First-principles data

crystal & symmetry & case & functional & remark & top zone-centre optical mode [1/cm] & measured \\
\hline
Ti2VC2N & I4mm, no. 107 & - & r²SCAN & without LO-TO splitting & 678 & - \\
ordered Cd0.5Zn0.5Se & R3m, no. 160 & - & PET-OMAD-S (machine-learned potential) & without LO-TO splitting & 210 & - \\
Ta2NbCN2 & P-6m2, no. 187 & - & PET-MAD-S 1.6 (machine-learned potential) & without LO-TO splitting & 699 & - \\
θ-tantalum nitride & - & +2.25% uniaxial deformation along [1-100] & r²SCAN & without LO-TO splitting & 538 & - \\
HfRh3 & Pm-3m & - & GGA-PBEsol & without LO-TO splitting & 210 & - \\
boron nitride & F-43m, no. 216 & at a pressure of 5 GPa & GGA-PBEsol & without LO-TO splitting & 1063 & BN (zinc blende, F-43m) at ambient pressure: highest zone-centre phonon 1055 cm⁻¹ (UV Raman) \\
ordered Mg0.5Cd0.5S & P-4m2, no. 115 & (001) in-plane biaxial strain of +1% & GGA-PBEsol & without LO-TO splitting & 340 & - \\
Mg3S2 & R32 & - & GGA-PBEsol & without LO-TO splitting & 283 & - \\
TiNi2Sn & Fm-3m, no. 225 & - & GGA-PBEsol & without LO-TO splitting & 216 & - \\
calcium metagermanate & R-3c, no. 167 & - & GGA-PBEsol & without LO-TO splitting & 788 & - \\
PdNiSi4 & P4/mmm, no. 123 & - & GGA-PBEsol & without LO-TO splitting & 368 & - \\
scheelite-type strontium molybdate & - & - & GGA-PBEsol & without LO-TO splitting & 881 & highest zone-centre phonon 888 cm⁻¹ (spontaneous Raman) \\
zinc-blende GaP & F-43m & at 8 GPa & GGA-PBEsol & without LO-TO splitting & 392 & GaP (zincblende, F-43m) at ambient pressure: highest zone-centre phonon 365 cm⁻¹ (quoted experimental phonon frequency) \\
TiTaAl2 & P4/mmm, no. 123 & - & GGA-PBE & without LO-TO splitting & 304 & - \\
YPtAs & F-43m, no. 216 & - & PET-OMAD-S (machine-learned potential) & without LO-TO splitting & 196 & - \\
SnGe4Si & I-4m2, no. 119 & - & PET-OMAD-S (machine-learned potential) & without LO-TO splitting & 365 & - \\